Compound	Symmetry	System	Functional	Remark	Result	measured
AlScY₂O₆	R3̄	-	HSE03	-	calculated minimum direct energy gap 5.799 eV	-
AlLa₂Si(0 1 0)	Amm2	11.2 Å thick layer	HISS+SOC	-	calculated band-gap energy 0.00 eV	-
Al₂CrNb₃C₂	P3m1	-	DFT (r2SCAN)	without LO-TO splitting	highest Γ-point phonon frequency 649 cm-1	-
Sn₇Ge₄Si₃	Cm	-	r2SCAN+D3(BJ)-ATM	-	DOS within ~0.4 eV of EF 0.089 states/eV per atom	-
PdSrSi₃	I4mm	As substituting for Si (5-fold site), 1/27 substitution	DFT (r2SCAN)	-	DOS within ~0.4 eV of EF 0.311 states/eV per atom	-
fluorite-type NiSi₂	-	Ag substituting for Si, 1/16 substitution	DFT (PBEsol)	-	DOS within ~0.4 eV of EF 0.249 states/eV per atom	-
LaCaBa	P4/nmm	neutral La vacancy, 24-atom simulation cell	DFT (PBEsol)	-	DOS within ~0.4 eV of EF 1.518 states/eV per atom	-
Ta₂TiZrSi₈	Amm2	neutral Si vacancy (next to 4 Si, 2 Ta and 2 Ti), 36-atom simulation cell	r2SCAN+SOC	-	DOS within ~0.4 eV of EF 0.331 states/eV per atom	-
Al₃CuCo₂(1 1 0)	P4/mmm	4.0 Å thick layer	hybrid DFT (HSE06)	doubtful	work function 4.63 eV	-
Nb4AuAlC2	P-6m2	-	DFT (r2SCAN)	-	volume per atom 14.8 Å^3/atom	-
WUB₄	Cmmm	Sr substituting for U, 1/4 substitution	DFT (r2SCAN)	doubtful	total magnetic moment per cell 5.837 Bohr magnetons	-
GaIn₃As₄	P3m1	-	HISS+SOC	-	calculated minimum direct energy gap 0.470 eV	In0.75Ga0.25As (alloy, F-43m): band gap = 0.57 eV (12 K, band-to-band photoluminescence peak)